Q: What does DFT (r2SCAN) give for cubic strontium titanium oxide in #221 (under uniaxial strain of -2.4% in the [110] direction)?
A: The calculated minimum direct energy gap is 2.644 eV.
Experimentally, unstrained SrTiO3 (cubic perovskite, Pm-3m) has a smallest direct gap of 3.77 eV (single crystal, 300 K, spectroscopic ellipsometry).

Q: What does HSE06@PBE give for monoclinic ordered Sn$_{0.5}$Si$_{0.5}$O$_2$ in #4?
A: The calculated minimum direct energy gap is 4.289 eV.

Task: estimate the DFT (PBEsol) result for rhombohedral lithium hexafluoroarsenate(V) in #148.
Answer: calculated minimum direct energy gap 5.276 eV

Q: What does PBE0@PBE give for trigonal GeBiSb$_3$Te$_7$ in #156 (under uniaxial strain of -2.4% in the [1$\bar{1}$00] direction) (remark: doubtful: the step to a band edge, which was taken from another method's bands, may not hold here)?
A: The calculated minimum direct energy gap is 0.731 eV.

Q: What does HSEsol give for trigonal YGaN$_2$ in #156 (in the InGaN$_2$ lattice)?
A: The calculated minimum direct energy gap is 2.934 eV.

Task: estimate the revTPSS result for In2GaAlS6 in R3.
Answer: calculated minimum direct energy gap 1.061 eV

Q: What does DFT (r2SCAN) give for tetragonal ordered Sn$_{0.125}$Si$_{0.875}$ in #121?
A: The calculated minimum direct energy gap is 0.817 eV.

Task: estimate the HSE06@PBE result for orthorhombic Cs$_2$Au$_2$Br$_5$Cl in #42 (+1.5% (001) biaxial strain).
Answer: calculated minimum direct energy gap 1.465 eV

Q: What does PBE+D3(BJ) give for LiBiCl4 in C2/m?
A: The calculated minimum direct energy gap is 3.026 eV.

Task: estimate the HSE06@PBE result for trigonal PbCdSe$_2$ in #156.
Answer: calculated minimum direct energy gap 2.240 eV

Task: estimate the HSE06@PBE result for CsCl-type caesium bromide (in the CsAu lattice).
Answer: calculated minimum direct energy gap 5.645 eV
In the lab, unstrained CsBr (Pm-3m) shows a band gap of 7.3 eV.

Q: What does PBE+D3(BJ) give for trigonal mercuric telluride in #154 (remark: doubtful)?
A: The calculated minimum direct energy gap is 0.618 eV.
Experimentally, HgTe (F-43m) has a band gap of 0.0 eV (300 K).

Task: estimate the DFT (PBEsol) result for monoclinic Cs$_2$Sn$_4$Cl$_5$Br$_5$ in #8 (under uniaxial strain of +2.4% in the [100] direction).
Answer: calculated minimum direct energy gap 3.012 eV

Task: estimate the PBEsol+D3 result for Ga2Al2Sb3As in R3m (+1% biaxial strain in the (11-20) plane) (remark: doubtful: the gap is so narrow that the bands may be crossed or inverted).
Answer: calculated minimum direct energy gap 0.021 eV

Q: What does optB88-vdW give for orthorhombic ordered Zr$_{0.75}$Ti$_{0.25}$S$_2$ in #38?
A: The calculated minimum direct energy gap is 0.500 eV.

Q: What does GW (G0W0@PBE) give for 3R-MoSSe?
A: The calculated minimum direct energy gap is 2.068 eV.